Co-Au-Sn compound CoAuSn8 [C222] / LDA / volume 22.5 Å³ per atom
cubic barium metatitanate [Pm-3m], +5.4% shear strain between [001] and [110] / PBE (remark: doubtful) / hole mass (harmonic mean over directions) 1.254 m_e
rock-salt zinc monoselenide / PET-MAD-S 1.6 (machine-learned potential) / volume 18.8 Å³ per atom [lab value: ZnSe (F-43m): volume = 22.55 Å³/atom (diffraction)]
D03 Fe3Ga [Fm-3m] / r²SCAN+rVV10 / density of states within about 0.2 eV of the Fermi level 0.920 states/eV per atom / mean Fermi velocity 2.980 10⁵ m/s / spin polarisation near the Fermi level -62.44 % / largest spin moment on one atom 2.510 μB [lab value: ordered moment = 2.5 μB (for Fe)]
tantalum niobium antimonide (TaNbSb2) [Imm2] / PBEsol (remark: doubtful) / shear modulus (Hill average) 52.87 GPa / Young's modulus (Hill average) 141.2 GPa / Poisson's ratio (Hill average) 0.335 / longitudinal speed of sound in a polycrystal 4.531 km/s / transverse speed of sound in a polycrystal 2.257 km/s / elastic Debye temperature 274.6 K
Ca-La-Cd-Pb compound Ca3La3CdPb [R-3m] / RPBE / density of states within about 0.2 eV of the Fermi level 1.089 states/eV per atom
HfS2SnTe2, free-standing 2D crystal, +3% uniaxial strain in its plane, at right angles to a shortest lattice vector, other dimensions held / PBEsol / mean distance to the nearest neighbour 2.646 Å / height between the outermost atoms 3.224 Å / shortest distance from Te to its first shell of neighbours 2.911 Å / longest distance from Te to its first shell of neighbours 2.978 Å
YGaAlN3 [Cm], +1.5% uniaxial strain along [001], other dimensions held / HSE06@PBE / theoretical smallest direct gap 3.989 eV
HfZrPtP [P21/m], on the lattice of HfZrNiP / PBEsol / density of states within about 0.2 eV of the Fermi level 0.454 states/eV per atom
bismuth(III) iodide [P-31m] / PBE+D3(BJ) / elastic constant C33 16.68 GPa / elastic constant C44 4.41 GPa / Poisson's ratio (Hill average) 0.265
rubidium copper selenide (Rb5CuSe3) [P-62m], +2% biaxial strain in the (11-20) plane / PBE / strain normal to the (11-20) plane -1.633 %
zinc-blende HfC [F-43m] / PBEsol / lattice constant a 4.995 Å / density 10.15 g/cm³ / mean distance to the nearest neighbour 2.163 Å / shortest distance from Hf to its first shell of neighbours 2.163 Å / longest distance from Hf to its first shell of neighbours 2.163 Å [lab value: HfC (fcc, Fm-3m): density = 12.3 g/cm³]
rock-salt MgS [Fm-3m] / WC / theoretical band gap 2.77 eV
silicon(IV) oxide [Cc], +3.6% shear strain between [100] and [010] / HSE06@PBE / theoretical band gap 7.43 eV [lab value: unstrained SiO2 (quartz, P3121): band gap = 9.3 eV (single crystal, 298 K, indirect)]
CdRh2O4 [Fd-3m], on the lattice of ZnRh2O4 / revPBE / mean electron mass 0.52 electron masses
wurtzite magnesium telluride / PBEsol / volume 33.4 Å³ per atom [lab value: volume = 33.00 Å³/atom (diffraction)]
Ca2MnVO6 [P4/mmm] / SevenNet-0 (machine-learned potential) / shear modulus (Hill average) 62.64 GPa / Young's modulus (Hill average) 162.5 GPa / elastic constant C11 221.7 GPa / elastic constant C12 98.75 GPa / elastic constant C13 96.06 GPa / elastic constant C33 180.9 GPa
AlB2N2P [Amm2] / LDA / theoretical smallest direct gap 0.823 eV
titanium molybdenum nitride (Ti4MoN5) [R-3m], -1% biaxial strain in the (0001) plane / PET-OMat-S (machine-learned potential) / volume 9.6 Å³ per atom
HfTi3O8 [Cm] / PBEsol / shortest distance from Ti to its first shell of neighbours 1.741 Å / longest distance from Ti to its first shell of neighbours 2.139 Å
La4As3 [I-43d] / PBEsol / theoretical band gap 0.00 eV [lab value: band gap = 0 eV (anti-Th3P4 type, a metal, no gap)]
Nb-Ru-Co-Al compound NbRuCoAl [P4mm] / PBE (remark: without LO-TO splitting) / top optical phonon 366 cm⁻¹
diindium monoxide [Pn-3m] / PBEsol (remark: without LO-TO splitting) / top optical phonon 320 cm⁻¹
Ge3Mo4Sn [R3m] / SCAN / density of states within about 0.2 eV of the Fermi level 0.662 states/eV per atom
C2CuN2S2 [P-1] / PBE+D3(BJ) / density of states within about 0.2 eV of the Fermi level 0.247 states/eV per atom
hafnium germanate [Cmmm] / PW91 / mean electron mass 0.34 electron masses
GeSi [Cm] / Tersoff (force field) / shear modulus (Hill average) 55.78 GPa / Young's modulus (Hill average) 137.7 GPa
Rh-Co compound RhCo [R-3m] / PBEsol / volume 12.1 Å³ per atom
MnPtNi2 [Pmm2] / PBE / energy of formation -0.22 eV per atom
AsIn4P3 [P3m1] / PBEsol (remark: doubtful: the gap is so narrow that the bands may be inverted) / mean electron mass 0.03 electron masses
iron indium oxide (Fe3InO6) [R3] / PBE / density 5.759 g/cm³ / mean distance to the nearest neighbour 1.960 Å / lattice constant a 5.187 Å / lattice constant c 14.05 Å / mean distance from the In site to its 6 nearest neighbours 2.204 Å
Ti-Mo-Co-Al compound TiMoCo2Al4 [Pmm2] / WC / net moment 0.19 μB per atom